According to MACE-MPA-0 (machine-learned potential), AuCuSnBi (space group P2/m) has a lowest ω_opt(Γ) (< 0 if imaginary) of 29.78 cm⁻¹. According to DFT-PBEsol, Co2GeSi (space group No. 4) (uniaxial strain ε = +1.2% along [001]) has a lowest ω_opt(Γ) (< 0 if imaginary) of 117.7 cm⁻¹. At the HSEsol level, CsSb2Se4 (space group No. 2) (remark: doubtful: the step to a band edge, which was taken from another method's bands, may not hold here) shows a theoretical band gap of 1.3 eV. According to DFT-PBE, In2AlN3 (space group No. 186) has a theoretical minimum direct band gap of 0.402 eV. According to DFT-PBEsol, Sc3GaN4 (space group No. 12) has a formation energy per atom of -1.6 eV atom⁻¹. According to PBE+D3(BJ), In3GaAs2Sb2 (space group No. 160) has a theoretical band gap of 0.0 eV. At the PET-OMat-S (machine-learned potential) level, PtAl3 (space group No. 65) shows a volume per atom of 15 Å³ per atom. According to DFT-PBE, InB3N4 (space group No. 215) has a static dielectric constant of 14. In experiments on MnNi (P4/mmm), the volume is 11.89 Å³/atom (diffraction). At the DFT-PBEsol level, MnNi (space group No. 166) (remark: not the ground state; doubtful) shows a volume per atom of 10 Å³ per atom. At the DFT (LDA) level, AgAuSSe (space group R3m) shows a volume per atom of 23 Å³ per atom. Experiment gives FeAs (Pnma) a volume of 13.81 Å³/atom (diffraction). At the DFT-PBEsol level, MnP-type FeAs (space group Pnma) shows a volume per atom of 13 Å³ per atom. According to DFT-PBE, wolframite-type ZnWO4 ([100]–[010] shear strain: +1.5%) has an E_strained − E_unstrained of 0.140 meV per atom and a shear stress τ of 0.254 GPa. At the MACE-MPA-0 (machine-learned potential) level, AgPt2AsO4 (space group No. 71) (remark: doubtful: it relaxed to a cell whose proportions differ from the given one's by over 8%; without LO-TO splitting) shows a highest-frequency Γ mode without LO–TO splitting of 625 cm⁻¹. At the BLYP level, an isolated sheet of ThTe2I2 shows a theoretical minimum direct band gap of 1.532 eV. At the HSE06@PBE level, NaNbS2 (space group No. 194) shows a theoretical minimum direct band gap of 1.836 eV. According to BLYP, Fe2Si (space group P63/mmc) has a total magnetic moment per atom of 1.0 Bohr magnetons per atom.